Calculated properties

Formula & Symmetry & System & Theory & Remark & Result & measured \\
\hline
tetragonal RbAlF$_4$ & P4/mbm & - & r2SCAN+rVV10 & - & density 3.89 g/cm³; energy above competing phases -28 meV/atom; cohesive energy 5.05 eV/atom & - \\
Ba2CaCl6 & Fm-3m & - & DFT (PBE) & - & volume 28.5 Å³/atom & - \\
monoclinic Pm$_2$O$_3$ & - & gap: HSE06, wavelength: 589, thickness: 500 & PBE with independent particles and HSE06's gap, at 589 nm & 4f levels left out & refractive index at 589 nm, if that lies below the direct gap 2.09; birefringence at 589 nm, if that lies below the direct gap 0.046 & - \\
hexagonal GdPtP & P$\bar{6}$m2 & - & r2SCAN meta-GGA & - & density 10.92 g/cm³; energy above competing phases -101 meV/atom; cohesive energy 5.85 eV/atom; states at Fermi level 0.28 per eV per atom & - \\
LiCoF4 & P21/c & - & DFT (PBE) & - & largest atomic moment 2.86 μB; magnetisation 0.00 T; lead of parallel spins over the best other order -127 meV per magnetic atom & ordered moment 3.62 μB (for Co, at 2 K, by neutron diffraction, on a powder) \\
Cs3K3Pd2Pt & P-62m & - & DFT (PBE) & - & density 4.28 g/cm³; energy above competing phases 76 meV/atom; cohesive energy 1.93 eV/atom & - \\
K2NaCoF6 & Fm-3m & - & r2SCAN+rVV10 & - & net moment 0.00 μB/atom & - \\
GdIr4Sn2 & I4/mcm & - & DFT (PBE) & - & density 14.06 g/cm³; energy above competing phases 192 meV/atom; cohesive energy 5.88 eV/atom; states at Fermi level 0.83 per eV per atom & - \\
tetragonal Ruddlesden-Popper Sr3Hf2O7 & I4/mmm & - & HSE06 hybrid DFT & - & net moment 0.00 μB/atom & - \\
CsRbO & R-3m & - & vdW-DF3-opt2 & - & calculated least direct gap 1.38 eV & - \\
monoclinic Y$_2$Te$_3$ & C2/m & - & r2SCAN+rVV10 & - & energy of formation -1.63 eV/atom & - \\
tetragonal Ni$_3$MnO$_4$ & I4/mmm & double counting: following, kelvin: 600 & PBEsol+DMFT at 600 K, paramagnetic & - & paramagnet's gap by DMFT 3.6 eV; paramagnet's largest lasting local moment along one axis by DMFT 4.8 μB; largest instantaneous local moment along one axis by DMFT 4.82 μB & - \\
tetragonal CuCdF$_4$ & I4/mcm & - & r2SCAN meta-GGA & - & energy of formation -2.17 eV/atom & - \\
monoclinic Mn$_9$O$_{10}$ & C2/m & - & r2SCAN+U & - & net moment 0.25 μB/atom & - \\
SnAs2S & R3m & - & HSE06 hybrid DFT & - & calculated band gap 0.00 eV & - \\
orthorhombic Rb$_4$Cu$_5$O$_{10}$ & Fmmm & - & r2SCAN meta-GGA & - & largest atomic moment 0.09 μB; magnetisation 0.04 T; size of the spin polarisation at Fermi level 98 %; lead of parallel spins over the best other order 9 meV per magnetic atom & - \\